At the GGA-PBEsol level, Ba₂HfO₄ (I4/mmm, #139) (-3% uniaxial deformation along [001], cell otherwise fixed) shows a calculated energy band gap of 3.30 eV.

At the PBE0 level, rock-salt CsBr (Fm-3m, #225) shows a calculated energy band gap of 6.22 eV. Experiment gives CsBr (Pm-3m) a band gap of 7.18 eV.

According to HSE, BiScO₃ (P4mm, #99) has a calculated energy band gap of 2.29 eV.

At the PBE0 level, MnO (R-3m, #166) shows a calculated energy band gap of 3.62 eV. Experiment gives MnO (Fm-3m) a band gap of 3.9 eV.

At the r2SCAN+D3(BJ) level, CdCl₂ (R-3m, #166) (+4.5% shear, axes [0001] and [1-100]) shows a calculated energy band gap of 3.97 eV. In experiments on unstrained CdCl2 (R-3m), the band gap is 6.4 eV (single crystal, near-normal-incidence reflectance).

At the rev-vdW-DF2 level, Mn₂SeTe (P3m1, #156) (remark: not the ground state) shows a calculated energy band gap of 0.00 eV. As measured, Mn2SeTe (alloy, P63mc) has a band gap of 2.7 eV (film, UV-visible optical transmission).

At the SCAN level, HfPtSi (Pnma, #62) ((001) plane strained biaxially by +2%) shows a calculated energy band gap of 0.00 eV.

According to optB88-vdW, AuCuSn₂ (P-3m1, #164) (+3% [1-100] uniaxial strain) has a calculated energy band gap of 0.00 eV.

According to HSE06@PBE, InGaAl2Sb4 (Cm) (+1% uniaxial strain along [001]) has a calculated energy band gap of 1.03 eV.

At the GGA-PBE level, SrHgO₂ (Pnma, #62) shows a calculated energy band gap of 0.49 eV.

At the WC level, Na₂TaNbO₆ (Pmm2, #25) (at 12 GPa) shows a calculated energy band gap of 2.08 eV.

At the HSE06@PBE level, Na₆BiSbO₈ (P2, #3) shows a calculated energy band gap of 2.92 eV.

At the GW (G0W0 from PBE) level, CsPbClI₂ (Pmmm, #47) shows a calculated energy band gap of 3.52 eV.

At the GGA-PBEsol level, Fe₂CoPdNi₄ (Pmmm, #47) (-2.25% uniaxial deformation along [010], cell otherwise fixed) shows a calculated energy band gap of 0.00 eV.

According to HSE, InAlPSb (R3m) (-2% biaxial strain in the (0001) plane) has a calculated energy band gap of 0.80 eV.

At the rev-vdW-DF2 level, B3 TiC shows a calculated energy band gap of 0.40 eV.

According to HSE06@PBE, perovskite CsCdF₃ has a calculated energy band gap of 5.31 eV.

At the HSE level, CdZnSeTe (R3m, #160) shows a calculated energy band gap of 1.68 eV.

According to GGA-PBE, a 2D sheet of WS₂ (uniaxial ε = +3% along the shortest lattice translation) has a calculated energy band gap of 1.57 eV.

At the HSE06@PBE level, Ge3Si3N8 (R-3m) (+2.4% uniaxial strain along [0001]) shows a calculated energy band gap of 3.61 eV.

At the HSE06@PBE level, InAlB₂N₄ (Pm, #6) ((010) plane strained biaxially by +3%) shows a calculated energy band gap of 1.43 eV.

At the GGA-PBE level, Ba2LaTaO6 (R-3) shows a calculated energy band gap of 3.65 eV.

According to mBJ, CO₂ (P6₂22, #180) (at 12 GPa) has a calculated energy band gap of 8.47 eV.

At the HSE level, AlBN₂ (R3m, #160) shows a calculated energy band gap of 4.39 eV.